Computed values

rhombohedral Y2PdZn16 [R3m] by DFT (r2SCAN) -> width of hyperbolic range 0.00 eV, mean interband ε2 from 800 to 2500 nm 51
orthorhombic Ba5GaRh2O11 [Pnma] by r2SCAN shifted to the HSE06 gap -> refractive index at 589 nm (along a) 0.81, refractive index at 589 nm (along b) 2.03, refractive index at 589 nm (along c) 1.76
monoclinic Ni3Ru2Pt4 [C2/m] by DFT (r2SCAN) -> mean Bader basin volume (Ni) 10.1 Å³, mean Bader basin volume (Ru) 13.5 Å³, mean Bader basin volume (Pt) 16.0 Å³
IrPdAl2 [P4/mmm] by DFT (r2SCAN) -> states at the Fermi level per eV per atom of its element (Ir 5d) 0.16, states at the Fermi level per eV per atom of its element (Pd 4d) 0.17, states at the Fermi level per eV per atom of its element (Al 3p) 0.17
Ba3SnO4 [Pmn21] by DFT (r2SCAN) -> electrons per atom (filled shells, Ba 5p) 5.8, band centre from the valence band top (filled shells, Ba 5p) -12.12 eV, electrons per atom (filled shells, Sn 5s) 1.4, band centre from the valence band top (filled shells, Sn 5s) -5.02 eV, electrons per atom (filled shells, Sn 5p) 1.5, band centre from the valence band top (filled shells, Sn 5p) -2.77 eV
orthorhombic MgInMoO4 [Imma] by r2SCAN+U -> nearest neighbours (Mg–O) 2.00 Å, nearest neighbours (Mo–O) 2.15 Å, nearest neighbours (In–O) 2.17 Å
rhombohedral Y8GeTe3S3 [R-3m] by r2SCAN+rVV10 -> nearest neighbours (Y–S) 2.73 Å, nearest neighbours (Y–Ge) 2.83 Å, nearest neighbours (Y–Te) 3.07 Å
ScMnFe4 [F-43m] by DFT (r2SCAN) -> interband ε2 (0.5 eV) 50, interband ε2 (0.75 eV) 51, interband ε2 (1 eV) 43, interband ε2 (1.25 eV) 31, interband ε2 (1.5 eV) 23, interband ε2 (2 eV) 22
monoclinic RbPaOSe2 [P21/m] by r2SCAN+rVV10 -> field gradient Vzz (O) -2.34 ×10²¹ V/m², field gradient's asymmetry (O) 0.04, quadrupole coupling size (O) 1.45 MHz, highest NQR line (O) 0.434 MHz
rhombohedral InUI6 [R-3] by r2SCAN+U -> distance to the next valence band of its spin 0.00 eV
tetragonal BaZn2Sn2 [I4/mmm] by DFT (r2SCAN) -> plasma frequency 3.54 eV, rms Fermi velocity 7.72 ×10⁵ m/s, resistivity times mean free path 32.4 ×10⁻¹⁶ Ω m², lowest plasma frequency 2.72 eV, highest plasma frequency 3.88 eV, resistivity times mean free path along best axis 28.1 ×10⁻¹⁶ Ω m²
NiRh2Ir [Pmmm] by DFT (r2SCAN) -> magnetic moment 0.00 μB per atom
monoclinic C6H12F6N2OSi [P21] by r2SCAN+rVV10 -> volume 8.7 Å³ per atom; vs expt.: volume 9.28 Å³/atom (100 K, diffraction)
Sr4Sb6O19 [I23] by DFT (r2SCAN) -> mean Bader charge (Sr) 1.67 e, mean Bader charge (Sb) 3.08 e, mean Bader charge (O) -1.32 e
Ce3OsI3 [P21/m] by r2SCAN+rVV10 -> nearest neighbours (Ce–Os) 2.60 Å, nearest neighbours (Ce–I) 3.24 Å
tetragonal MgHf2Zn2 [P4/mbm] by DFT (r2SCAN) -> unscreened plasma energy of free electrons 2.96 eV, least unscreened plasma energy over polarisations 2.87 eV, lowest plasmon 14.90 eV, plasmonic quality −ε1/ε2 at 633 nm 0.16, sunlight absorbed by an opaque piece 42 %, daylight through a 10 nm film 23 %
monoclinic Ni6PtCu2 [C2/m] by DFT (r2SCAN) -> states at the Fermi level 0.99 per eV per atom
monoclinic ScHfPd4 [C2/m] by DFT (r2SCAN) -> states at Fermi level with spin-orbit coupling 0.58 per eV per atom
Mn5Co6As [Immm] by DFT (r2SCAN) -> shear modulus 115 GPa, Young's modulus 290 GPa, Poisson ratio 0.26, density 8.41 g/cm³, hydrostatic bulk modulus 205 GPa, universal anisotropy index 0.38
hexagonal Mg5Au [P-62m] by DFT (r2SCAN) -> electrons per atom (filled shells, Au 5d) 9.8, band centre from the Fermi level (filled shells, Au 5d) -5.01 eV
rhombohedral PbCd(BO3)2 [R-3] by DFT (r2SCAN) -> nearest neighbours (B–O) 1.38 Å, nearest neighbours (Pb–O) 2.18 Å, nearest neighbours (Cd–O) 2.30 Å
orthorhombic Sc5Nb [Cmmm] by DFT (r2SCAN) -> elastic constant (C11) 81.6 GPa, elastic constant (C12) 53.7 GPa, elastic constant (C13) 56.8 GPa, elastic constant (C22) 92.2 GPa, elastic constant (C23) 51.9 GPa, elastic constant (C33) 81.6 GPa
monoclinic C12H12N2O2 [P21/c] by r2SCAN+rVV10 -> mean Bader charge (C) 0.26 e, mean Bader charge (H) 0.16 e, mean Bader charge (O) -1.18 e, mean Bader charge (N) -1.33 e
orthorhombic HgBeTe2 [Pmc21] by r2SCAN+rVV10 -> shear modulus 23.2 GPa, Young's modulus 60.5 GPa, Poisson ratio 0.30, density 6.92 g/cm³, hydrostatic bulk modulus 50.5 GPa, universal anisotropy index 0.29
triclinic C4H9NOS2 [P-1] by r2SCAN+rVV10 -> distance to the next valence band 0.05 eV
monoclinic Ba2SrWO6 [C2/m] by r2SCAN shifted to the HSE06 gap -> refractive index at long wavelengths 2.03, electronic permittivity 4.11, refractive index at 589 nm 2.08, birefringence at long wavelengths 0.015, birefringence at 589 nm 0.017, Abbe number 28
orthorhombic ScGa2 [Imma] by DFT (r2SCAN) -> elastic constant (C44) 64.3 GPa, elastic constant (C55) 53.1 GPa, elastic constant (C66) 73.7 GPa
tetragonal Ca2YAg3 [P4/mmm] by DFT (r2SCAN) -> mean Bader charge (Ca) 1.34 e, mean Bader charge (Y) 1.60 e, mean Bader charge (Ag) -1.42 e
orthorhombic CaSc2S4 [Cmcm] by DFT (r2SCAN) -> gap slope with pressure -39.2 meV/GPa, calculated gap slope with log volume 3.04 eV, calculated least direct gap slope with log volume 2.17 eV, hydrostatic bulk modulus 77.7 GPa
monoclinic Pd2GaAl [P21] by DFT (r2SCAN) -> elastic constant (C11) 253 GPa, elastic constant (C12) 112 GPa, elastic constant (C13) 113 GPa, elastic constant (C22) 254 GPa, elastic constant (C23) 114 GPa, elastic constant (C33) 250 GPa
hexagonal Zr6RuBi2 [P-62m] by DFT (r2SCAN) -> plasma frequency 2.93 eV, rms Fermi velocity 2.90 ×10⁵ m/s, resistivity times mean free path 18.2 ×10⁻¹⁶ Ω m², lowest plasma frequency 1.83 eV, highest plasma frequency 4.36 eV, resistivity times mean free path along best axis 8.77 ×10⁻¹⁶ Ω m²
triclinic C14H20CoCuN4O12 [P-1] by r2SCAN+rVV10 -> elastic constant (C11) 26.7 GPa, elastic constant (C12) 21.3 GPa, elastic constant (C13) 21.3 GPa, elastic constant (C22) 70.4 GPa, elastic constant (C23) 11.3 GPa, elastic constant (C33) 45.5 GPa